{"compound": "rhombohedral GeAs2Se4", "space_group": "R-3m, #166", "method": "G0W0 from r2SCAN", "theoretical G₀W₀ quasiparticle band gap [eV]": 0.68}
{"compound": "orthorhombic strontium pyrotantalate", "space_group": "Cmcm, #63", "system": "atoms: as cut", "measured": "band gap = 4.6 eV", "method": "G0W0 from r2SCAN", "theoretical G₀W₀ quasiparticle band gap [eV]": 5.05}